rhombohedral Fe4Co3Ge in R-3m, No. 166
functional: r²SCAN
largest atomic moment: 2.96 μB
magnetisation: 2.02 T
size of the spin polarisation at Fermi level: 64 %
lead of parallel spins over the best other order: 110 meV per magnetic atom

monoclinic Sr3Zn3Al in C2/m, No. 12
functional: r²SCAN
remark: the magnetic order is undecided
largest atomic moment: 0.02 μB
magnetisation: 0.02 T
size of the spin polarisation at Fermi level: 2 %

triclinic NaPTeO5 in P-1, No. 2
functional: HSE
calculated least direct gap: 5.19 eV
measured: band gap = 3.83 eV (powder, 298 K, UV-vis-NIR diffuse reflectance)

xenotime-type holmium arsenate
functional: r2SCAN+rVV10
remark: 4f moments left out
net magnetic moment: 0.0 μB per atom

K2Zn3SiAs4 in C222
functional: G₀W₀@r2SCAN, with spin-orbit coupling where it matters, at 300 K
density-of-states mass of the electrons by G0W0: 0.36 mₑ

orthorhombic SbSeBr (antimony selenobromide) in Pnma, No. 62, (103) surface plane
functional: r2SCAN+rVV10
surface energy: 0.3 J/m²

Zr4CuP in P4/mcc
functional: r²SCAN
volume: 19 Å³ per atom

(01-18) rhombohedral CdSn2Sb2 surface in R-3m, No. 166
functional: r2SCAN+rVV10
remark: perhaps lowered by a distortion
surface energy: 0.5 J/m²